Relaxed structures from a DFT study of B on Zr's site in ZrO2 (P42/nmc)

They can include metastable forms and reference structures, such as a clean host or a free molecule. Learned potentials proposed many of the starting structures, and made any amorphous part.

A periodic cell (BO40Zr19, atomic moments summing to 0.8 μB), relaxed in r2SCAN with forces of up to 0.26 eV/Å left:
60
Lattice="3.6008 7.2017 -5.2272 3.6008 7.2017 5.2272 7.2017 -3.6008 -5.2272" pbc="T T T"
O 10.037 2.846 -8.093
O 8.055 4.408 -7.619
Zr 6.334 4.469 -6.557
Zr 10.034 4.527 -6.512
O 9.835 2.649 -5.525
O 6.351 2.745 -5.48
O 6.293 6.217 -5.483
O 9.87 6.384 -5.521
O 13.539 9.856 -5.457
O 8.011 0.883 -4.988
O 4.396 4.376 -5.013
O 8.192 4.489 -5.007
O 11.746 8.124 -4.986
O 7.955 8.104 -4.773
Zr 8.032 -0.958 -3.951
Zr 4.571 6.142 -3.952
Zr 8.176 9.996 -4.019
Zr 4.583 2.598 -3.893
Zr 8.164 2.686 -3.948
Zr 8.068 6.211 -3.948
Zr 11.637 6.325 -3.94
Zr 11.764 9.886 -3.857
O 2.695 2.618 -3.051
O 6.284 -1.059 -2.902
O 9.94 2.608 -2.856
O 6.369 2.659 -2.885
O 6.311 6.027 -2.929
O 9.787 6.606 -2.868
O 9.848 9.69 -2.864
O 6.351 9.955 -2.938
O 8.112 0.825 -2.384
O 4.5 4.408 -2.387
O 8.193 4.482 -2.374
O 11.796 8.153 -2.375
O 8.177 11.674 -2.413
O 4.531 0.927 -2.26
O 4.814 8.37 -2.144
O 7.438 8.278 -1.971
B 6.118 8.962 -1.766
Zr 2.693 0.882 -1.266
Zr 6.373 0.959 -1.32
Zr 9.909 4.406 -1.266
Zr 2.748 4.499 -1.332
Zr 6.339 4.625 -1.295
Zr 6.333 11.703 -1.338
Zr 9.978 8.083 -1.212
O 6.111 9.753 -0.55
O 2.667 2.722 -0.333
O 10.052 6.199 -0.3
O 6.263 2.723 -0.249
O 6.316 6.223 -0.091
O 4.462 4.538 0.196
O 8.156 4.456 0.241
O 8.397 8.029 0.323
O 0.997 0.809 0.366
O 4.142 8.102 0.424
Zr 4.579 6.33 1.285
Zr 8.029 6.255 1.289
O 6.312 6.377 2.435
O 4.47 8.163 2.943

A periodic cell (BO96Zr47, atomic moments summing to 0.9 μB), relaxed in r2SCAN:
144
Lattice="0 -7.2017 10.4544 7.2017 -10.8025 0 7.2017 10.8025 0" pbc="T T T"
O 4.496 -2.784 0.24
O 4.482 4.585 0.232
O 8.117 8.056 0.244
O 4.541 -6.337 0.282
O 8.137 -6.277 0.268
O 8.069 -2.657 0.314
O 11.711 -2.657 0.281
O 0.962 0.873 0.338
O 8.026 0.913 0.284
O 11.746 0.913 0.261
O 8.045 4.456 0.288
O 4.37 0.892 0.527
Zr 4.529 2.811 1.23
Zr 8.088 -8.098 1.28
Zr 4.498 -4.554 1.33
Zr 8.101 -4.48 1.3
Zr 11.689 -4.432 1.32
Zr 0.976 -0.984 1.274
Zr 4.441 -1.026 1.282
Zr 11.769 -0.852 1.349
Zr 11.712 2.677 1.34
Zr 8.096 6.267 1.307
Zr 8.039 -0.859 1.373
Zr 8.085 2.676 1.359
O 6.339 -8.178 2.344
O 9.934 -8.026 2.33
O 2.692 -4.637 2.325
O 2.695 -1.147 2.297
O 9.914 -0.882 2.304
O 13.64 -0.727 2.346
O 9.909 2.693 2.342
O 6.291 6.287 2.34
O 6.313 -4.508 2.355
O 9.891 -4.442 2.385
O 6.157 -0.66 2.381
O 6.216 2.534 2.375
O 4.501 4.516 2.845
O 4.53 -6.346 2.915
O 8.104 -6.299 2.862
O 0.875 -2.774 2.888
O 4.524 -2.753 2.882
O 8.052 -2.585 2.903
O 11.736 -2.63 2.879
O 8.129 0.897 2.913
O 11.742 0.895 2.888
O 8.051 4.42 2.902
O 8.446 -9.643 3.081
O 3.861 1.038 3.354
B 9.737 -9.041 3.481
Zr 6.472 -9.903 3.947
Zr 6.332 -6.309 3.91
Zr 9.895 -6.256 3.945
Zr 9.893 -2.655 3.928
Zr 2.692 -2.591 3.948
Zr 9.965 0.917 3.897
Zr 6.262 4.5 3.909
Zr 2.693 -6.264 3.951
Zr 6.28 -2.754 3.974
Zr 13.512 -2.74 3.958
Zr 6.319 0.892 4.012
O 9.726 -8.257 4.702
O 6.208 -11.738 4.91
O 6.383 -0.953 4.948
O 9.875 -0.859 4.948
O 6.301 -8.055 4.955
O 6.352 -4.551 4.984
O 13.39 -4.556 4.967
O 2.703 -4.45 4.957
O 9.908 -4.47 4.957
O 9.869 2.693 4.956
O 6.298 2.765 4.978
O 2.679 -1.035 5.177
O 4.513 -9.881 5.489
O 11.549 -6.361 5.488
O 4.446 -6.295 5.546
O 8.197 -6.313 5.497
O 0.768 -2.738 5.499
O 4.602 -2.729 5.501
O 8.143 -2.722 5.518
O 11.652 -2.704 5.515
O 4.706 0.868 5.538
O 7.987 0.921 5.496
O 8.138 4.532 5.511
O 7.796 -9.958 5.634
Zr 8.155 -11.733 6.54
Zr 8.085 -8.151 6.499
Zr 4.512 -8.116 6.541
Zr 11.758 -8.147 6.529
Zr 8.111 -4.519 6.539
Zr 11.694 -4.516 6.526
Zr 4.427 -0.92 6.523
Zr 8.074 -0.905 6.529
Zr 11.737 -0.886 6.515
Zr 8.128 2.721 6.532
Zr 0.917 -4.5 6.564
Zr 4.494 -4.502 6.571
O 9.912 -8.102 7.458
O 6.304 -11.734 7.583
O 2.714 -8.106 7.563
O 6.303 -8.065 7.586
O 2.699 -4.523 7.586
O 6.314 -4.5 7.582
O 9.903 -4.515 7.582
O 13.505 -4.515 7.568
O 6.284 -0.921 7.575
O 9.915 -0.892 7.554
O 6.318 2.709 7.584
O 9.903 -11.673 7.688
O 8.12 -13.514 8.107
O 4.524 -9.903 8.096
O 0.913 -6.316 8.148
O 8.112 -6.296 8.121
O 11.72 -6.306 8.108
O 4.479 -2.716 8.1
O 8.108 -2.695 8.123
O 11.703 -2.736 8.123
O 4.497 0.926 8.118
O 8.107 0.887 8.092
O 8.115 -9.865 8.158
O 4.508 -6.286 8.227
Zr 6.308 -13.502 9.133
Zr 2.712 -9.967 9.107
Zr 9.922 -6.29 9.125
Zr 6.294 -2.678 9.123
Zr 9.906 -2.735 9.141
Zr 6.308 0.893 9.132
Zr 6.317 -9.914 9.15
Zr 9.907 -9.868 9.175
Zr 2.701 -6.301 9.202
Zr 6.35 -6.319 9.161
Zr 13.508 -6.314 9.157
Zr 2.695 -2.648 9.173
O 6.383 -15.309 10.187
O 6.338 -11.715 10.189
O 9.885 -11.65 10.244
O 2.724 -8.152 10.153
O 6.236 -8.112 10.207
O 9.888 -8.058 10.155
O 13.529 -8.116 10.188
O 2.719 -4.466 10.186
O 6.196 -4.495 10.191
O 9.89 -4.521 10.203
O 9.889 -0.952 10.176
O 6.3 -0.889 10.183

A periodic cell (BO40Zr19, net moment 1 μB), relaxed in HSE06 with forces of up to 0.14 eV/Å left:
60
Lattice="3.6008 7.2017 -5.2272 3.6008 7.2017 5.2272 7.2017 -3.6008 -5.2272" pbc="T T T"
O 10.044 2.845 -8.107
O 8.049 4.398 -7.608
Zr 6.329 4.453 -6.56
Zr 10.022 4.529 -6.51
O 6.363 2.739 -5.485
O 9.84 2.652 -5.538
O 6.291 6.206 -5.5
O 9.859 6.389 -5.529
O 13.55 9.851 -5.474
O 8.015 0.879 -4.971
O 4.396 4.361 -5.013
O 8.198 4.488 -4.998
O 11.732 8.139 -4.967
O 7.934 8.103 -4.739
Zr 4.575 6.126 -3.964
Zr 8.081 6.211 -3.95
Zr 8.172 9.998 -4.024
Zr 8.029 -0.97 -3.946
Zr 4.596 2.594 -3.884
Zr 8.175 2.689 -3.949
Zr 11.642 6.333 -3.946
Zr 11.765 9.89 -3.847
O 2.699 2.626 -3.076
O 6.316 5.996 -2.955
O 6.278 -1.065 -2.912
O 9.946 2.603 -2.869
O 6.38 2.661 -2.889
O 9.795 6.621 -2.876
O 9.842 9.691 -2.869
O 6.343 9.953 -2.948
O 8.111 0.837 -2.372
O 4.506 4.411 -2.382
O 8.208 4.482 -2.366
O 11.805 8.161 -2.356
O 8.181 11.674 -2.417
O 4.535 0.945 -2.23
O 4.788 8.395 -2.146
O 7.365 8.247 -1.933
B 6.07 8.988 -1.77
Zr 2.69 0.876 -1.259
Zr 6.38 0.967 -1.313
Zr 9.919 4.404 -1.26
Zr 2.765 4.502 -1.331
Zr 6.347 4.621 -1.308
Zr 6.34 11.705 -1.348
Zr 10.01 8.079 -1.201
O 6.068 9.779 -0.575
O 2.674 2.722 -0.348
O 6.25 2.728 -0.255
O 10.06 6.197 -0.305
O 6.321 6.194 -0.089
O 4.449 4.54 0.198
O 8.173 4.45 0.249
O 1.002 0.8 0.372
O 8.416 8.027 0.356
O 4.137 8.106 0.43
Zr 4.585 6.331 1.273
Zr 8.032 6.253 1.282
O 6.316 6.395 2.419
O 4.474 8.172 2.952

A periodic cell (BO40Zr19, net moment 1 μB), relaxed in DD-RSH-CAM with forces of up to 0.16 eV/Å left:
60
Lattice="3.6008 7.2017 -5.2272 3.6008 7.2017 5.2272 7.2017 -3.6008 -5.2272" pbc="T T T"
O 10.053 2.845 -8.115
O 8.049 4.393 -7.595
Zr 6.326 4.439 -6.555
Zr 10.017 4.544 -6.503
O 9.833 2.661 -5.551
O 6.376 2.729 -5.485
O 6.289 6.194 -5.513
O 9.851 6.396 -5.53
O 13.571 9.837 -5.484
O 8.019 0.876 -4.959
O 4.403 4.342 -5.014
O 8.207 4.487 -4.988
O 11.71 8.149 -4.948
O 7.915 8.102 -4.704
Zr 4.577 6.106 -3.982
Zr 11.646 6.329 -3.953
Zr 8.167 10.002 -4.02
Zr 8.02 -0.982 -3.942
Zr 4.607 2.586 -3.868
Zr 8.181 2.686 -3.948
Zr 8.086 6.207 -3.948
Zr 11.771 9.891 -3.829
O 2.7 2.627 -3.111
O 6.315 5.98 -2.97
O 6.33 9.973 -2.961
O 6.264 -1.063 -2.92
O 9.953 2.6 -2.885
O 6.389 2.677 -2.885
O 9.8 6.622 -2.879
O 9.844 9.696 -2.87
O 8.104 0.859 -2.359
O 4.508 4.411 -2.375
O 8.217 4.482 -2.354
O 8.188 11.676 -2.416
O 11.814 8.163 -2.341
O 4.539 0.969 -2.207
O 4.768 8.444 -2.157
O 7.31 8.24 -1.925
B 6.041 9.022 -1.794
Zr 6.345 11.715 -1.369
Zr 2.689 0.861 -1.259
Zr 6.384 0.977 -1.306
Zr 9.925 4.396 -1.251
Zr 2.779 4.503 -1.32
Zr 6.352 4.608 -1.325
Zr 10.046 8.07 -1.193
O 6.037 9.804 -0.608
O 2.675 2.712 -0.368
O 6.224 2.737 -0.262
O 10.077 6.193 -0.31
O 6.324 6.16 -0.088
O 4.421 4.541 0.213
O 8.195 4.435 0.264
O 1.009 0.795 0.378
O 8.429 8.024 0.375
O 4.144 8.107 0.426
Zr 8.031 6.244 1.275
Zr 4.592 6.337 1.268
O 6.324 6.404 2.408
O 4.474 8.163 2.963

A periodic cell (BO40Zr19, atomic moments summing to 0.8 μB), relaxed in r2SCAN with forces of up to 0.23 eV/Å left:
60
Lattice="3.6008 7.2017 -5.2272 3.6008 7.2017 5.2272 7.2017 -3.6008 -5.2272" pbc="T T T"
O 10.032 2.856 -8.1
O 8.051 4.405 -7.62
Zr 6.327 4.447 -6.553
Zr 10.019 4.528 -6.516
O 6.363 2.735 -5.469
O 9.821 2.655 -5.533
O 6.277 6.21 -5.503
O 9.857 6.386 -5.523
O 13.548 9.846 -5.462
O 8.014 0.874 -4.984
O 4.395 4.364 -5.022
O 8.198 4.495 -5.014
O 11.737 8.127 -4.987
O 7.933 8.104 -4.748
Zr 8.174 2.69 -3.957
Zr 4.567 6.137 -3.958
Zr 8.172 10 -4.02
Zr 8.037 -0.966 -3.947
Zr 4.595 2.605 -3.873
Zr 8.077 6.218 -3.942
Zr 11.652 6.317 -3.946
Zr 11.756 9.882 -3.849
O 2.699 2.635 -3.056
O 6.281 -1.051 -2.903
O 9.947 2.614 -2.862
O 6.386 2.687 -2.867
O 6.308 6.016 -2.946
O 9.794 6.608 -2.87
O 9.837 9.691 -2.854
O 6.361 9.936 -2.921
O 8.118 0.827 -2.389
O 4.499 4.415 -2.386
O 8.203 4.486 -2.377
O 11.791 8.161 -2.369
O 8.181 11.684 -2.42
O 4.54 0.958 -2.239
O 4.809 8.375 -2.147
O 7.417 8.241 -1.934
B 6.102 8.953 -1.764
Zr 2.697 0.873 -1.261
Zr 6.388 0.957 -1.311
Zr 9.917 4.401 -1.265
Zr 2.747 4.499 -1.331
Zr 6.347 4.618 -1.31
Zr 6.345 11.696 -1.343
Zr 9.977 8.079 -1.219
O 6.081 9.75 -0.552
O 2.669 2.721 -0.329
O 10.043 6.202 -0.3
O 6.255 2.723 -0.237
O 6.321 6.222 -0.111
O 8.155 4.442 0.238
O 4.45 4.541 0.196
O 0.994 0.81 0.361
O 8.406 8.036 0.352
O 4.136 8.103 0.421
Zr 8.037 6.245 1.269
Zr 4.59 6.336 1.269
O 6.325 6.399 2.415
O 4.476 8.175 2.942
